crystal	space group	functional	remark	result	measured
orthorhombic Bi2Ca2Ra	Cmc2_1, No. 36	r2SCAN+rVV10	-	density ρ 6.25 g/cm3; decomposition energy (negative if stable) 41 meV/atom; cohesive energy per atom 3.29 eV/atom	-
tetragonal AgCaFSe	P4/nmm, No. 129	r2SCAN	-	density ρ 5.56 g/cm3; decomposition energy (negative if stable) 21 meV/atom; cohesive energy per atom 4.29 eV/atom	-
trigonal BBeC	P-3m1, No. 164	PBE	-	elastic shear modulus 211 GPa; tensile modulus 488 GPa	-
trigonal Be3Eu2P2Si	P3m1, No. 156	r2SCAN	-	magnetic moment 1.8 μB/atom	-
Ta5Os3B4	Pmmm	PBE	-	density ρ 16.54 g/cm3; decomposition energy (negative if stable) 31 meV/atom; cohesive energy per atom 8.15 eV/atom; density of states at the Fermi energy 0.56 per eV per atom	-
tetragonal BePt2Sc	P4/mmm, No. 123	r2SCAN	-	enthalpy of formation -1.0 eV/atom	-
monoclinic CuFeO6Y2	P2_1/c, No. 14	r2SCAN+U	-	maximum magnetic moment on an individual atom 3.80 μ_B; μ_0M_s 0.32 T; energy gain of the FM state over the most stable alternative spin configuration 98 meV per magnetic atom	-
tetragonal FeN2Y	I-42d, No. 122	r2SCAN+rVV10	-	enthalpy of formation -0.9 eV/atom	-
PdO2	P42/mnm	r2SCAN	-	atomic volume 11 Å3/atom	-
NaEu2InSe4	Cmmm	r2SCAN+rVV10	the magnetic order is undecided	maximum magnetic moment on an individual atom 6.73 μ_B; μ_0M_s 0.75 T; magnitude of the spin polarisation of the Fermi-level density of states 84 %; energy gain of the FM state over the most stable alternative spin configuration 2 meV per magnetic atom	-
trigonal CdI3Li	P-3m1, No. 164	r2SCAN+rVV10	-	density ρ 4.78 g/cm3; cohesive energy per atom 2.37 eV/atom	-
orthorhombic CrHSSe	Imma, No. 74	PBE	-	magnetic moment 0.0 μB/atom	-
tetragonal Co2GaNb2Sb	I-42d, No. 122	r2SCAN	-	enthalpy of formation -0.4 eV/atom	-
tetragonal CaGe3Pt	I4mm, No. 107	r2SCAN	-	magnetic moment 0.0 μB/atom	-
orthorhombic Be4Se3Te	Pmn2_1, No. 31	HSEsol	-	atomic volume 18 Å3/atom	-
ZrW2O8	P-3m1	r2SCAN	-	atomic volume 17 Å3/atom	ZrW2O8 (P213): volume 17.44 Å³/atom (diffraction)